Calculated properties

zincblende InP was studied in GFN1-xTB (tight binding) (remark: without LO-TO splitting), where its maximum zone-center phonon frequency (no LO-TO splitting) equals 332 1/cm. As measured, it has a highest zone-centre phonon of 306.9 cm⁻¹ (zinc blende (B3), confocal micro-Raman).

the Ru-Ti compound RuTi (Pm-3m, no. 221) (lattice parameters set to RuAl values) was studied in PBE (remark: without LO-TO splitting), where its maximum zone-center phonon frequency (no LO-TO splitting) equals 260 1/cm.